Computed values

* MoGaAs (I4mm), +0.8% biaxial strain in the (110) plane: DFT-PBEsol strain normal to the (110) plane -0.297 %
* AlAgO2 (P63/mmc, hexagonal), +1.5% biaxial strain in the (0001) plane: GW (G0W0@PBEsol) calculated band gap 2.81 eV [measured: unstrained AlAgO2 (Pna21): band gap = 2.95 eV (powder)]
* Na3Cl2Br (P-6m2): MS2 volume 23.6 Å³/atom
* In2Al2As3P (Pm): DFT-PBEsol bulk modulus 66 GPa